DFT results

Compound; Space group; System; Method; Remark; Result; measured
AlCdSiN₃; P2₁; -1.5% biaxial strain in the (100) plane; GGA-PBEsol; -; volume 11.1 Å³/atom; -
AgPtY; Cmcm; -; optB88-vdW; -; volume 20.6 Å³/atom; -
CdBeSe₂; Cm; -; r²SCAN; -; calculated direct gap Eg,dir 2.027 eV; -
ZnGaHf; Imma; on the lattice of HfGaAl; SG4; -; calculated band gap Eg 0.00 eV; -
RhNiAg4; Pmmm; on the lattice of RhPdAg4; optB86b-vdW; -; "density of states N(E) averaged over approximately EF ± 0.2 eV 0.830 states/eV per atom; largest atomic spin magnetic moment 0.496 μ_B"; -
M-type lutetium tantalate; -; -; GGA-PBEsol; -; static dielectric constant 20.0; LuTaO4 (M'-type fergusonite, P2/a, P2/c): static permittivity 16.2 (ceramic, 300 K, infrared reflectivity fit)
SnHfSi₂CGe₃; Cm; -; PET-MAD-S 1.6 (machine-learned potential); -; bulk modulus K 80 GPa; -
SnRu₃Hf₂; P3̄m1; -; PET-OMat-S (machine-learned potential); without LO-TO splitting; ω_max(Γ) 219 1/cm; -
CuAuBa₂P₂; P6̄m2; -; r2SCAN-L; -; density of states N(E) averaged over approximately EF ± 0.2 eV 0.120 states/eV per atom; -
PdAu₃; P6₃/mmc; -; EAM (force field); -; volume 16.4 Å³/atom; -
Pd₈Mo₃Nb; C2/m; -; PET-OMat-S (machine-learned potential); -; volume 15.3 Å³/atom; -
Al₄RuY₅; P4/mmm; -; MS-PBEl; doubtful: it includes the strain energy of another functional's geometry; ΔEf -0.42 eV atom⁻¹; -
silicon diselenide; P2₁/c; -; r2SCAN+D3(BJ); -; volume 26.6 Å³/atom; SiSe2 (Ibam): volume 28.25 Å³/atom (diffraction)
MnCd₂Se₃; P6₃mc; on the lattice of Cd2MnS3; HSE06; -; calculated band gap Eg 1.62 eV; -
Cd3Zn2Se4Te; Cm; at 4 GPa; r²SCAN; -; calculated band gap Eg 1.24 eV; -
strontium indate; Pnma; -; r2SCAN+D3(BJ)-ATM; -; ΔEf -2.29 eV atom⁻¹; -
Cu₃Ag₂; C2/m; on the lattice of Pd2Cu3; r²SCAN; -; "density of states N(E) averaged over approximately EF ± 0.2 eV 0.265 states/eV per atom; intraband plasma frequency ωp (isotropic average) 9.189 eV; ρ0λ averaged over transport directions 7.448 10⁻¹⁶ Ω m²"; -
Ir2GaAl; P4/mmm; -; LDA; -; "elastic stiffness constant C13 239.5 GPa; elastic stiffness constant C33 310.7 GPa; elastic stiffness constant C44 107.6 GPa; ν_VRH 0.380; longitudinal wave velocity of the polycrystalline aggregate 4.860 km s⁻¹; transverse elastic wave velocity in the polycrystal 2.136 km s⁻¹"; -
ScYNa₂S₄; P2/m; -; r²SCAN; -; volume 21.4 Å³/atom; -
Al₄Rh₃Cu; Im3̄m; -; GGA-PBEsol; -; calculated band gap Eg 0.00 eV; -
Sc₂PBi; P6₃/mmc; +1.5% biaxial strain in the (11-20) plane; OFR2; -; volume 22.3 Å³/atom; -
LuH₂Br; R3̄m; -; optPBE-vdW; -; lowest zone-center optical phonon frequency (negative if imaginary) 43.69 1/cm; -
Ru₂HfP₂; I4/mmm; -; r2SCAN-L; -; ΔEf -0.71 eV atom⁻¹; -
InZnTi₄O₂; P6̄m2; +1.2% biaxial strain in the (10-10) plane; PET-OMAD-S (machine-learned potential); -; "strain energy per atom 3.389 meV/atom; average in-plane stress (tensile positive) 3.103 GPa"; -
OsRbF₆; R3̄m; on the lattice of CsOsF6; r2SCAN+D3(BJ); -; largest atomic spin magnetic moment 1.679 μ_B; -
Zn₂La₂AsP; C2/m; -; vdW-DF3-opt2; -; density of states N(E) averaged over approximately EF ± 0.4 eV 0.372 states/eV per atom; -
NbTiCN; P-6m2; -; HSE12s; -; calculated band gap Eg 0.00 eV; -
Au₆PdCd; I4/mmm; at 6 GPa; r2SCAN+SOC; -; volume 16.6 Å³/atom; -
CoLuC₂; Amm2; +2.25% shear strain between [001] and [010]; GGA-PBEsol; -; calculated band gap Eg 0.00 eV; unstrained CoLuC2 (Amm2): band gap 0 eV (a metal, no gap)
MoSi2C3; P3m1; -; PET-OMat-S (machine-learned potential); -; ΔEf 0.10 eV atom⁻¹; -
IrAg₂Sc₃; P3̄m1; -; LDA; -; "density of states N(E) averaged over approximately EF ± 0.4 eV 0.722 states/eV per atom; shear modulus (VRH average) 39.15 GPa; Hill-averaged Young's modulus 106.6 GPa; frequency of the highest optical mode at Γ in the computed cell 241.8 1/cm; energy relative to the composition-weighted average of ScIr and ScAg in their Pm3̄m forms -7.223 meV/atom; ν_VRH 0.362"; -
CdBe₅Te₆; P31m; -; r²SCAN; -; "⟨ε∞⟩ 7.010; mean long-wavelength refractive index 2.647; ne − no 0.021"; -